Simulation summary

tetragonal InCuTe2 in I-42d by optB88-vdW => formation energy from the elements -0.2 eV atom⁻¹ [experiment: formation enthalpy -0.2775 eV/atom]
cubic Al2Mn3Si3O12 in Ia-3d by MS2 => bulk modulus K 177 GPa [experiment: bulk modulus 174.2 GPa (spessartine)]
B1 PbS by optB88-vdW => TO(Γ) frequency 61.1 1/cm [experiment: zone-centre TO phonon 70 cm⁻¹ (far-infrared spectroscopy)]
cubic TaYbBa2O6 in Fm-3m by r²SCAN, corrected for spin-orbit coupling => computed bandgap 0.6 eV
bowieite (Rh2S3) by rVV10 => cell parameter a 8.638 Å, length of lattice vector b 6.101 Å, cell length c 6.252 Å [experiment: a = 8.462, b = 5.985, c = 6.138 Å (diffraction, on the paper's own axes)]
orthorhombic MnBaF4 in Cmc2_1 by r²SCAN+D3 => bulk modulus K 58 GPa
monoclinic InCl3 in C2/m by HSE06+D3 => cell parameter a 6.392 Å, length of lattice vector b 11.054 Å, cell length c 6.244 Å, interaxial angle β 109.62 degrees [experiment: a = 6.415, b = 11.09, c = 6.292 Å (229.99 K, X-ray diffraction, on the paper's own axes)]
chalcopyrite AlCuS2 by r2SCAN => bulk modulus K 88 GPa [experiment: bulk modulus 94 GPa (chalcopyrite)]
monoclinic Hg3Cs2I8 in Cm by optB88-vdW => cell parameter a 7.411 Å, length of lattice vector b 22.026 Å, cell length c 7.694 Å, interaxial angle β 110.65 degrees
NaAsSe2 in Pbca by revPBE+D3 (remark: it relaxed far from the starting structure) => cell parameter a 5.696 Å, length of lattice vector b 23.457 Å, cell length c 11.318 Å [experiment: a = 5.83, b = 24.27, c = 11.82 Å (diffraction, on the paper's own axes)]
chalcopyrite CdGeAs2 in I-42d, at the r2SCAN+rVV10 geometry by QSGW with the vertex => computed bandgap 0.6 eV [experiment: band gap 0.53 eV (chalcopyrite, 298 K)]
ZrTe3O8 in Ia-3 by PBE0 => formation energy from the elements -1.6 eV atom⁻¹
tetragonal Cu3Ba2O4Cl2 in I4/mmm by AM05 => cell parameter a 5.478 Å, cell length c 14.257 Å [experiment: a = 5.517, c = 13.808 Å (diffraction)]
zircon-type ZrSiO4 by PBEsol => cell parameter a 6.619 Å, cell length c 5.980 Å [experiment: a = 6.59, c = 5.94 Å (zircon)]
monoclinic AuRbI3 in C2/m, at the r2SCAN+rVV10 geometry by r²SCANh => computed Eg (direct) 0.99 eV
L12 Ni3Fe by r2SCAN => bulk modulus K 210 GPa
rhombohedral Bi2Te3 in R-3m by PBE => cell volume per atom 38 A^3/atom [experiment: volume 33.87 Å³/atom (diffraction)]
cubic IrHo in Pm-3m by BEEF-vdW => cell volume per atom 20 A^3/atom [experiment: volume 19.36 Å³/atom (diffraction)]
fcc Pb by PBE => cell volume per atom 32 A^3/atom [experiment: volume 30.32 Å³/atom (diffraction)]
NaBH4 in P42/nmc by PBEsol => bulk modulus K 22 GPa [experiment: bulk modulus 22.2 GPa (tetragonal)]
orthorhombic LiClO4 in Pnma by r2SCAN => cell parameter a 8.663 Å, length of lattice vector b 6.789 Å, cell length c 4.835 Å [experiment: a = 8.657, b = 6.913, c = 4.832 Å (diffraction, on the paper's own axes)]
Ca2Fe2O5 in Pnma by PET-OMat, Reuss's bound at 300 K, on a structure that the potential relaxed and DFT didn't => bulk modulus K 111 GPa
cubic La3Se4 in I-43d by LAK => formation energy from the elements -2.2 eV atom⁻¹ [experiment: formation enthalpy -1340 kJ/mol (298 K)]
alpha-Al2O3 by HSEsol => Debye temperature θD 1050 K [experiment: Debye temperature 1045 K (α, calorimetric, from low-temperature specific heat)]
Magnéli phase W18O49 by vdW-DF3-opt2 => cell volume per atom 13 A^3/atom [experiment: volume 13.13 Å³/atom (diffraction)]
β-FeSe in P4/nmm by r2SCAN => computed bandgap 0.7 eV
orthorhombic ZnBaOS in Cmcm by optB88-vdW => cell volume per atom 20 A^3/atom [experiment: volume 19.47 Å³/atom (240 K, diffraction)]
CdI2-type CoBr2, structure optimized with r2SCAN+rVV10+U by r²SCANh => computed Eg (direct) 3.00 eV [experiment: CoBr2 (P-3m1): band gap 3.0 eV (film, 1 layer, scanning tunnelling spectroscopy)]
zircon-type VTbO4 by SCAN => orientation-averaged shear modulus G 52.1 GPa, isotropic modulus of elasticity E 140 GPa, isotropic Poisson's ratio 0.343, C11 264 GPa, C12 55.2 GPa, C13 96.2 GPa [experiment: C11 240 GPa, C12 55 GPa]
TlBiS2 in R-3m by r2SCAN => cell parameter a 4.121 Å, cell length c 22.289 Å [experiment: a = 4.15 Å (rhombohedral)]
hexagonal La2O3 in P-3m1 by r²SCAN+D4, Reuss's bound, as under hydrostatic pressure => bulk modulus K 118 GPa [experiment: bulk modulus 113 GPa (powder, high-pressure equation of state)]
Mg4Nb2O9 in P-3c1 by r²SCAN0 => cell volume per atom 11 A^3/atom [experiment: volume 10.79 Å³/atom (diffraction)]